When polar orthorhombic (Pca21) ZrO2 with Be on 9.38% of the cation sites and compensating vacancies on 4.69% of the O sites (stress-free, one quasi-random Zr29Be3O61 cell) is calculated with PBEsol (remark: not checked against measurements; a more distorted form of the stress-free polar phase is lower), the lattice constant a is 5.235 angstrom, the b is 5.058 angstrom and the cell length c is 5.073 angstrom.
We ran r2SCAN+rVV10 on Ti/C co-doped AlN (4.17% Ti on metal sites, 4.17% C on anion sites) constrained to the flat-layered hexagonal geometry (unstressed, disorder represented by a single Al46Ti2C2N46 quasirandom cell) (remark: not checked against measurements) and found that its lattice constant a is 3.302 angstrom and its cell length c is 4.157 angstrom.
When RP Sr2TiO4 ((001)-oriented film under 0% biaxial strain, space group I4/mmm, axes of the ideal Ruddlesden-Popper cell with a ≤ b) is calculated with LDA (remark: not checked against measurements), the a is 3.834 angstrom, the lattice constant b is 3.834 angstrom, the unit-cell dimension c is 12.378 angstrom, the V/Z is 90.99 Å3 and the mean octahedron–anion–octahedron bond angle is 180.0 degrees.
We ran PBEsol on perovskite SrHfO3 with 1 Y for Hf and 1 Nb for Hf in 8 formula units (lowest arrangement found, stress-free, space group P-1, pseudocubic axes a ≤ b ≤ c) (remark: not checked against measurements) and found that its a is 4.074 angstrom, its lattice constant b is 4.084 angstrom, its unit-cell dimension c is 4.086 angstrom, its V/Z is 67.97 Å3, its mean octahedron–anion–octahedron bond angle is 155.5 degrees and its maximum absolute deviation of the lattice angles α, β, γ from 90° is 0.5 degrees.
We ran RPBE on CeO2 in Fm-3m (fluorite-type structure) and found that its a is 5.509 angstrom. Measurements on it find a = 5.41 Å (fluorite, X-ray diffraction).
We ran LDA on the noncentrosymmetric orthorhombic Pca2₁ polymorph of Hf0.5Zr0.5O2 ((011) layer biaxially strained by 0%, one Hf16Zr16O64 quasirandom cell, no configurational averaging) (remark: not checked against measurements) and found that its lattice constant a is 5.198 angstrom, its b is 4.997 angstrom and its cell length c is 5.014 angstrom.
We ran r2SCAN+rVV10 on hexagonal wurtzite AlN having Be on 6.25% of its cation sites and compensating vacancies on 2.08% of its N sites (unstressed, disorder represented by a single Al45Be3N47 quasirandom cell) (remark: not checked against measurements) and found that its lattice constant a is 3.100 angstrom and its cell length c is 4.950 angstrom.
We ran r2SCAN on Au3In in Pmmn, no. 59 (with b the longer of the a and b axes) and found that its a is 4.7311 angstrom, its lattice constant b is 5.9884 angstrom and its cell length c is 5.192 angstrom. Experiment gives it a = 4.746, b = 5.864, c = 5.168 Å (X-ray diffraction, on the paper's own axes).
When GaN:Ca,Ta (4.17 and 2.08 cat%, respectively), layered hexagonal structure with the layers fixed flat (unstressed, disorder represented by a single Ga45Ca2TaN48 quasirandom cell) is calculated with r2SCAN+rVV10 (remark: not checked against measurements), the lattice constant a is 3.339 angstrom and the cell length c is 4.683 angstrom.
We ran r2SCAN on wurtzite GaN with In on 8.33% of the cation sites ((0001) film at +1% biaxial strain, one quasi-random Ga44In4N48 cell) (remark: not checked against measurements) and found that its lattice constant a is 3.246 angstrom and its cell length c is 5.202 angstrom.
When wurtzite GaN with B on 25% of the cation sites (stress-free, one quasi-random Ga36B12N48 cell) is calculated with r2SCAN (remark: not checked against measurements), the lattice constant a is 3.025 angstrom and the cell length c is 4.975 angstrom.
We ran r2SCAN on polar orthorhombic (Pca21) ZrO2 with Ca on 3.12% of the cation sites and compensating vacancies on 1.56% of the O sites (stress-free, one quasi-random Zr31CaO63 cell) (remark: not checked against measurements) and found that its lattice constant a is 5.288 angstrom, its b is 5.076 angstrom and its cell length c is 5.116 angstrom.
When Mg/Zr co-substituted wurtzite GaN with cation-site fractions of 8.33% Mg and 8.33% Zr (unstressed, disorder represented by a single Ga40Mg4Zr4N48 quasirandom cell) is calculated with r2SCAN+rVV10 (remark: not checked against measurements), the lattice constant a is 3.232 angstrom and the cell length c is 5.192 angstrom.
We ran PBEsol on wurtzite GaN doped with 33.3% La on the cation sites ((0001) layer biaxially strained by 0%, one Ga32La16N48 quasirandom cell, no configurational averaging) (remark: not checked against measurements) and found that its lattice constant a is 3.431 angstrom and its cell length c is 5.507 angstrom.
We ran LDA on polar o-ZrO2 with 3.12% of the cations replaced by Mg and 1.56% of the O sites left vacant as compensation ((111) layer biaxially strained by -2%, one Zr31MgO63 quasirandom cell, no configurational averaging) (remark: not checked against measurements) and found that its lattice constant a is 5.161 angstrom, its b is 4.988 angstrom and its cell length c is 5.009 angstrom.
When ZrO2 (Pca2₁) doped with Te at 6.25% of the cation sublattice (unstressed, disorder represented by a single Zr30Te2O64 quasirandom cell) is calculated with LDA (remark: not checked against measurements), the lattice constant a is 5.235 angstrom, the b is 5.032 angstrom and the cell length c is 5.041 angstrom.
We ran r2SCAN+rVV10 on polar o-ZrO2 with 6.25% of the cations replaced by Y and 1.56% of the O sites left vacant as compensation ((001) layer biaxially strained by 0%, one Zr30Y2O63 quasirandom cell, no configurational averaging) (remark: not checked against measurements) and found that its lattice constant a is 5.281 angstrom, its b is 5.076 angstrom and its cell length c is 5.112 angstrom.
When a rock-salt MgO supercell with 5 of its 16 Mg atoms replaced by Be (lowest-energy configuration found, zero stress, space group P1, pseudocubic axes with a ≤ b ≤ c) is calculated with LDA (remark: not checked against measurements; the rock-salt cell is probably only metastable), the a is 4.103 angstrom, the lattice constant b is 4.103 angstrom, the unit-cell dimension c is 4.150 angstrom, the V/Z is 17.43 Å3 and the maximum absolute deviation of the lattice angles α, β, γ from 90° is 2.1 degrees.
When polar o-phase HfO2 with Ce replacing 12.5% of the cations plane by plane, in adjacent cation planes normal to its a axis (relaxed lattice, Hf28Ce4O64 simulation cell) is calculated with r2SCAN+rVV10, the lattice constant a is 5.276 angstrom, the b is 5.073 angstrom and the cell length c is 5.093 angstrom.
When zinc blende AlN with Mg on 12.5% of the cation sites and Mo on 4.17% of the cation sites (stress-free, one quasi-random Al40Mg6Mo2N48 cell) is calculated with PBEsol (remark: not checked against measurements), the lattice constant a is 4.435 angstrom.
We ran r2SCAN on YPdSi in Pmmn (axes a < c < b) and found that its a is 4.319 angstrom, its lattice constant b is 13.997 angstrom and its cell length c is 7.439 angstrom.
When Cu in Fm-3m, no. 225 (at a constant hydrostatic tensile stress of 2 GPa) is calculated with PBEsol, the a is 3.578 angstrom. Experiment gives Cu (fcc, Fm-3m) at ambient pressure a = 3.615 Å (precise measurement).
When a rutile TiO2 supercell (8 formula units) with 2 V substituting for Ti and 2 N for O (most stable of the configurations tested, unstressed P1 structure, axes as in ideal rutile with a ≤ b) is calculated with LDA (remark: not checked against measurements), the a is 4.559 angstrom, the lattice constant b is 4.568 angstrom, the unit-cell dimension c is 2.904 angstrom, the V/Z is 30.24 Å3 and the maximum absolute deviation of the lattice angles α, β, γ from 90° is 0.3 degrees.
When La3Te4 in I-43d is calculated with r2SCAN (remark: without dispersion, so weakly bound layers or chains may lie too far apart), the a is 9.719 angstrom. In experiments on it, a = 9.628 Å (diffraction).